AuCa2N (space group No. 166) by hybrid DFT (HSE06) -> calculated bandgap 1.3 eV
Cu2InF6 (space group Pnnm) by hybrid DFT (HSE06) -> calculated bandgap 0.5 eV
NaMnBr5 (space group P-1) by hybrid DFT (HSE06) -> calculated bandgap 0.5 eV
C9H11NO5 (space group No. 4) by hybrid DFT (HSE06) -> calculated bandgap 5.9 eV
BiLaGeO5 (space group No. 61) by DFT (r2SCAN) -> calculated bandgap 4.1 eV
ThFeI (space group No. 164) by hybrid DFT (HSE06) -> calculated bandgap 0.0 eV
C18H6Mg3O12 (space group No. 148) by hybrid DFT (HSE06) -> calculated bandgap 4.3 eV
C14H8CuF4N4O4 (space group No. 2) by r2SCAN+rVV10 -> calculated bandgap 1.9 eV
Zn4RhSc (space group No. 216) by DFT (r2SCAN) -> calculated bandgap 0.5 eV
RhIn3Li4O8 (space group No. 166) by hybrid DFT (HSE06) -> calculated bandgap 3.7 eV
Al2RhFe (space group No. 139) by DFT (r2SCAN) -> calculated bandgap 0.0 eV
Cu2EuPbF8 (space group No. 97) by hybrid DFT (HSE06) -> calculated bandgap 0.0 eV
Sr3In2Cl8 (space group C2/m) by r2SCAN+rVV10 -> calculated bandgap 3.8 eV
Mo2CuYO8 (space group No. 1) by hybrid DFT (HSE06) -> calculated bandgap 1.7 eV
CrTiIrO6 (space group P42nm) by hybrid DFT (HSE06) -> calculated bandgap 0.8 eV
PuYCl6 (space group No. 5) by hybrid DFT (HSE06) -> calculated bandgap 3.6 eV
K2CrH5 (space group P4/mmm) by hybrid DFT (HSE06) -> calculated bandgap 4.2 eV
Bi2Y3P (space group No. 164) by hybrid DFT (HSE06) -> calculated bandgap 0.0 eV
V6ZnGa (space group Amm2) by DFT (r2SCAN) -> calculated bandgap 0.0 eV
Y2MnRu3 (space group P63/mmc) by DFT (r2SCAN) -> calculated bandgap 0.0 eV
YCrUO6 (space group P-31c) by r2SCAN+U -> calculated bandgap 1.8 eV
Ga2RuBr8 (space group C2/m) by hybrid DFT (HSE06) -> calculated bandgap 2.8 eV
NaCl-type PrN by hybrid DFT (HSE06) (remark: 4f levels left out) -> calculated bandgap 0.5 eV; vs experiment: smallest direct gap 1.03 eV (optical absorption edge)
Ag2NaCl4 (space group No. 74) by hybrid DFT (HSE06) -> calculated bandgap 0.0 eV